Calculated properties

According to r2SCANh, aluminium perrhenate [Ia3̄] has a volume of 18.6 Å³ per atom. At the G₀W₀@r2SCAN level, BaInO₆ScW [F4̄3m] shows a calculated least direct gap by G0W0, before the exciton of 2.34 eV. At the DFT-r2SCAN level, K2Mo3ReO12 [R-3m] shows a volume of 12.6 Å³ per atom. At the DFT-HSE06 level, rubidium aluminate [Pbca] shows a calculated band gap of 5.70 eV. According to DFT-r2SCAN, the (100) surface of NaPb2ReO6 [Pa-3] (remark: perhaps lowered by a distortion) has a surface energy of 0.40 J/m². At the DFT-r2SCAN level, BiF₄Rb [Pnma] shows an electronic permittivity by r2SCAN of 2.78. According to DFT-r2SCAN, CuNiSc₂ [Fm3̄m] has a resistivity at 300 K of 16.4 μΩ cm. According to DFT-r2SCAN, CuHNb₂S₄ [Pmma] has a net moment of 0.00 μB per atom. According to DFT-r2SCAN, BaOs₂Si₂ [I4/mmm] has a shear modulus of 63 GPa and a Young's modulus of 147 GPa. According to perturbation theory (r2SCAN), Zn2SnAs2I2 [P-4m2] (temperature: 600, bands: hse06, carriers: electrons, doping: 19) has an electronic permittivity, as AMSET was given it of 7.2. In the lab, Ga2S3 (Cc) shows a bulk modulus of 47 GPa (powder, high-pressure X-ray diffraction). At the r2SCAN+rVV10 level, monoclinic digallium trisulfide shows a bulk modulus of 42 GPa. According to DFT-r2SCAN, Sn2O [R-3m] has a density of 4.41 g/cm³, an energy above competing phases of 390 meV/atom, a cohesive energy of 3.67 eV/atom and a states at Fermi level of 0.07 per eV per atom. At the DFT-r2SCAN level, the (102) facet of CuGaGeP₄Si [I4̄] shows a surface energy of 1.01 J/m². According to r2SCAN+rVV10, Li₂S₄SiZn [Pc] (NM calculation) has an energy of formation of -1.18 eV per atom. At the linear response in r2SCAN level, Sc2BC2 [I4/mmm] (spin-orbit: if heavy) shows an electron-phonon coupling λ in r2SCAN, with any correction for spin-orbit coupling of 0.30. According to Meep, on r2SCAN, Re3Ru2OsB9 [P3m1] has a wire-grid extinction ratio at 248 nm of 40.7 dB and a wire-grid transmittance at 248 nm of 40 %. According to HSE06+D3, ordered In₀.₅Ga₀.₅Te [Cm] has a calculated least direct gap of 1.34 eV, a density of 5.94 g/cm³ and an energy above competing phases of 14 meV/atom. At the r2SCAN+rVV10, from the optical spectrum level, Bi2Hg4TaF12 [P1] (wavelength: 633, thickness: 10) shows a plasma energy of the free electrons of 3.60 eV. At the DFT-r2SCAN level, Bi₂Nb₈O₇ [I4/mmm] shows a density of 7.66 g/cm³, an energy above competing phases of 70 meV/atom, a cohesive energy of 6.23 eV/atom and a states at Fermi level of 0.38 per eV per atom. As measured, P4O6 (P21/m) has a formation enthalpy of -1640.1 kJ/mol (298 K). According to r2SCAN+rVV10, P2O3 [P21/c] has an energy of formation of -1.65 eV per atom. According to DFT-r2SCAN, As₆H₂Si₅ [I4̄3m] has a density of 3.39 g/cm³ and a cohesive energy of 3.54 eV/atom. According to r2SCAN+rVV10, I₅Nb₃Te₃Ti [Cm] has a volume of 30.0 Å³ per atom. According to DFT-HSE06, orthorhombic indium(III) tungstate has a calculated least direct gap of 6.17 eV. According to DFT-r2SCAN, chalcopyrite BeGeN₂ (temperature: 300) has a lattice thermal conductivity in its best direction at 300 K by the Boltzmann equation in r2SCAN of 88.31 W/(m K), a mean lattice thermal conductivity with one isotope of each element at 300 K by the Boltzmann equation in r2SCAN of 95.42 W/(m K), a share of the heat-carrying phonons' scattering that is by four-phonon collisions at 300 K by the Boltzmann equation in r2SCAN of 1.0 %, a free path beyond which half of the heat is carried at 300 K by the Boltzmann equation in r2SCAN of 256.8 nm, a lattice thermal conductivity along a at 300 K by the Boltzmann equation in r2SCAN of 74.29 W/(m K) and a lattice thermal conductivity along b at 300 K by the Boltzmann equation in r2SCAN of 74.29 W/(m K).